Calculated properties

TlVO3 in Pbcm was studied in r2SCANh, where its calculated E_g^dir equals 3.835 eV.
Within r2SCAN, InAl2As3 in P3m1 is found to have a calculated E_g^dir of 1.377 eV.
As measured, bulk CdZnSe2 (alloy, F-43m) has a band gap of 2.1 eV (experimental value quoted from Adachi's 2009 compilation). Within HSE06@PBE, the (010) surface of CdZnSe2 in Pmc21 (21.6 Å film) is found to have a calculated E_g^dir of 1.937 eV.
Within PBE, Sc4AlN5 in I4/mmm (remark: doubtful: the gap is so narrow that the bands may be crossed or inverted) is found to have a calculated E_g^dir of 0.102 eV.
A (100) film of RbC2N3 (about 9 Å thick) was studied in LDA, where its calculated E_g^dir equals 4.340 eV.
As measured, bulk GeBiSbTe4 (trigonal, R-3m) has a band gap of 0.2 eV. A two-dimensional (2D) nanosheet of GeBiSbTe4 in P21/m (2 layers thick) was studied in HSE06@PBE, where its calculated E_g^dir equals 0.799 eV.
Experiment gives bulk AgCl (Fm-3m) a smallest direct gap of 5.15 eV (single crystal, direct transition at zone centre). B1 AgCl(001) (slab thickness = 11.2 Å) was studied in HSE06@PBE, where its calculated E_g^dir equals 3.763 eV.
Experimentally, bulk BAs (zinc blende, F-43m) has a smallest direct gap of 4.12 eV (300 K, spectroscopic ellipsometry). zinc blende BAs(110) (slab thickness = 10.2 Å) was studied in PBEsol, where its calculated E_g^dir equals 1.526 eV.
Within PBEsol, the (010) surface of LaBO3 in Pnma (7.6 Å film) is found to have a calculated E_g^dir of 3.522 eV.
The (10-10) surface of Zr3Te2S in R32 (7.4 Å film) was studied in HSE03 (remark: doubtful: the step to a band edge, which was taken from another method's bands, may not hold here), where its calculated E_g^dir equals 0.279 eV.
Experiment gives bulk PbFCl (P4/nmm) a band gap of 5.2 eV (single crystal, reflection spectroscopy). Within PBEsol, matlockite PbFCl(100) (slab thickness = 10.2 Å) is found to have a calculated E_g^dir of 3.493 eV.
Experimentally, bulk Y2O3 (bixbyite, Ia-3) has a band gap of 5.5 eV. monoclinic Y2O3(100) (slab thickness = 18.2 Å) was studied in HSE06, where its calculated E_g^dir equals 4.846 eV.